formula & symmetry & case & theory & remark & computed band gap [eV] & lab value \\
\hline
CuInTe$_2$ & No. 31 & (100) surface, film thickness 8.8 Å & HISS+SOC & - & 1.46 & bulk CuInTe2 (I-42d): band gap = 0.95 eV \\
CsMo$_3$Te$_3$ & - & (10$\bar{1}$0)-cut slab, ~9 Å thick, outermost Cs replaced by Rb & HISS & - & 0.00 & - \\
In$_2$Sb$_4$Se$_4$Te$_5$ & No. 8 & 2D slab, number of layers: 1 & HSEsol & - & 0.72 & - \\
Sr$_2$FeTaO$_6$ & - & (010)-cut slab, slab thickness of about 11 Å & r²SCAN & not the ground state & 1.10 & - \\
Hg$_3$STe$_2$ & No. 119 & (100) surface, film thickness 6.7 Å & N12-SX & - & 1.08 & - \\
luzonite Al$_{0.25}$Ga$_{0.75}$As & No. 215 & - & HSE06@PBE & - & 1.56 & Al0.25Ga0.75As (alloy, F-43m): band gap = 1.81 eV (film, 300 K, direct, reflectivity) \\
Ir$_2$Rh & No. 71 & (001) surface, film thickness 8.1 Å & HISS & - & 0.00 & - \\
Ce$_2$Si$_7$ & No. 65 & (110) surface, film thickness 22.8 Å & r2SCAN+SOC & - & 0.00 & - \\
FrLiTe & P4/nmm & - & r2SCANh & - & 2.87 & - \\
PdNi$_4$Cu$_4$ & No. 139 & (001) surface, film thickness 3.5 Å & HSE & - & 0.00 & - \\
Sc3MoN4 & P2/c & (110) surface, 7.9 Å film & HSE & - & 0.54 & - \\
LiSrP & P63/mmc & (11-20) surface, 10.9 Å film & HSE & - & 1.56 & - \\
Sr$_2$Bi$_2$O$_2$S$_3$ & No. 12 & - & GGA-PBEsol & - & 1.36 & - \\
CaBiSbO$_6$ & No. 149 & - & DD-RSH-CAM & - & 4.77 & - \\
LiTiTe$_2$ & No. 164 & (11$\bar{2}$0) surface, film thickness 9.7 Å & GGA-PBEsol & - & 0.00 & - \\
NaBH$_4$ & No. 137 & - & r²SCAN & - & 6.81 & - \\
Sc$_5$Co$_2$ & No. 15 & (001) surface, film thickness 6.3 Å & HSE & - & 0.00 & - \\
Nb2CoIrPb2 & P-4m2 & - & HSE & - & 1.11 & - \\
Zr4C3P & R-3m & - & HSE & - & 0.00 & - \\
SrZnO2 & R-3m & - & GGA-PBEsol & - & 2.31 & SrZnO2 (Pnma): band gap = 3.95 eV (nanostructure, optical absorption edge) \\
MnCoPtGa & - & (110) film, about 8 Å thick & HSE & - & 0.00 & - \\
ordered Si$_{0.25}$Ge$_{0.75}$S & No. 5 & - & GW (G0W0 from r2SCAN) & - & 1.18 & - \\
ordered TiIn$_{0.8}$Ga$_{0.2}$ & No. 123 & (110) surface, film thickness 6.2 Å & HSE & - & 0.00 & - \\
Al$_2$S$_3$ & No. 167 & - & B3LYP & - & 3.78 & Al2S3 (P61): band gap = 4.1 eV \\
ScSb & No. 194 & (11$\bar{2}$0) surface, film thickness 6.1 Å & HSE & - & 0.37 & - \\
Mn$_2$FeGe & - & (110)-cut slab, slab thickness of about 8 Å & HSE & - & 0.00 & - \\
RbO$_4$Br & No. 62 & - & GGA-PBEsol & - & 3.46 & - \\
Hf$_4$AlP & No. 97 & (100) surface, film thickness 9.8 Å & HISS & - & 0.00 & - \\
Pd$_4$Au$_2$Cu$_5$ & No. 12 & - & GGA-PBEsol & - & 0.00 & - \\
PtAg & - & (10$\bar{1}$1)-cut slab, approximately 9 Å in thickness, {20-21}-oriented in the parent hexagonal frame, copper in place of the outermost silver & r²SCAN & - & 0.00 & - \\
CsRbAg$_6$Te$_4$ & No. 12 & - & HSE & - & 2.73 & - \\
Zr$_5$Ru & No. 12 & (100) surface, film thickness 15.4 Å & r²SCAN & - & 0.00 & - \\